Computed values

When Co3RhFe2Ga2 (Fmmm) is calculated with r²SCAN+rVV10, the net spin moment is 1.26 Bohr magnetons per atom. When Y2TiInN (P4/mmm) (in the Y2HfInN lattice) is calculated with PBEsol, the net spin moment is 0.20 Bohr magnetons per atom. We ran r²SCAN on Ni2In-type MnPtGa and found that its net spin moment is 1.35 Bohr magnetons per atom. Measurements on it find a saturation moment per atom of 0.8767 μB (Ni2In type, powder, 4 K, VSM magnetometry). We ran PBEsol+SOC on CaRhCoP2 (I-4m2) (sheared by +4.5% between the [110] and [001] axes) and found that its net spin moment is 0.18 Bohr magnetons per atom. We ran BEEF-vdW on PbMnF6 (R-3) (in the PbReF6 lattice) and found that its net spin moment is 0.38 Bohr magnetons per atom. We ran PBEsol+SOC on Fe5Al4Si (P4/mmm) and found that its net spin moment is 0.25 Bohr magnetons per atom. We ran HSEsol on VZrPtS6 (P3m1) and found that its net spin moment is 0.12 Bohr magnetons per atom. We ran r²SCAN on MnCo2Al (Fm-3m) (+0.8% biaxial strain in the (001) plane) and found that its net spin moment is 1.04 Bohr magnetons per atom. In experiments on unstrained MnCo2Al (Fm-3m), the saturation moment per atom is 1.002 μB (polycrystal, 4.2 K, magnetisation at 70 kOe). When Co3Ge2 (R-3m) is calculated with HSE06 (remark: doubtful: it relaxed to a cell whose proportions differ from the given one's by over 8%), the net spin moment is 1.03 Bohr magnetons per atom. We ran r²SCAN+rVV10 on Sr2CrNbO6 (C2/m) (+2% uniaxial strain along [010]) (remark: not the ground state) and found that its net spin moment is 0.30 Bohr magnetons per atom. When FeAl (Imma) is calculated with r²SCAN+SOC, the net spin moment is 1.09 Bohr magnetons per atom. We ran PBEsol on V2Ag5Au3 (Amm2) (remark: doubtful) and found that its net spin moment is 0.01 Bohr magnetons per atom. We ran PBEsol+SOC on Ag3CeBi2 (P-3m1) and found that its net spin moment is 0.15 Bohr magnetons per atom. When PtNO2F6 (Cmmm) (under 1.5 GPa) is calculated with SCAN+rVV10, the net spin moment is 0.10 Bohr magnetons per atom. When SrVO2 (R-3m) (in the CaVO2 lattice) is calculated with PBEsol+SOC, the net spin moment is 0.65 Bohr magnetons per atom. When Heusler TiCo2Al (Fm-3m) (ε_biax = +2.4% in the (001) plane) is calculated with BLYP, the net spin moment is 0.25 Bohr magnetons per atom. Experiment gives unstrained TiCo2Al (L2_1, Fm-3m) a saturation moment per atom of 0.175 μB. We ran MS-PBEl on SrMn2Sb2 (I4/mmm) (under 0.5 GPa) and found that its net spin moment is 0.00 Bohr magnetons per atom. We ran HSE06 on NiO (R-3m) and found that its net spin moment is 0.00 Bohr magnetons per atom. When TiTaMnIr (F-43m) is calculated with PBEsol, the net spin moment is 0.04 Bohr magnetons per atom. We ran MVS on Fr2Mn2BrCl5 (Amm2) (+0.8% axial strain in the [100] direction) (remark: not the ground state) and found that its net spin moment is 1.00 Bohr magnetons per atom. When full-Heusler VRu2Si (under 10 GPa) is calculated with r²SCAN+SOC (remark: not the ground state), the net spin moment is 0.25 Bohr magnetons per atom. We ran optB88-vdW on V2SnPtS8 (P3m1) and found that its net spin moment is 0.17 Bohr magnetons per atom. We ran HISS on Fr2MnCl6 (Fm-3m) and found that its net spin moment is 0.33 Bohr magnetons per atom. We ran GAM on NaNdSe2 (R-3m) and found that its net spin moment is 0.75 Bohr magnetons per atom.